SrBi2O6 in No. 162 / SevenNet-l3i5 (machine-learned potential) / mean atomic volume 17 Å3/atom [measured: volume = 15.77 Å³/atom (diffraction)]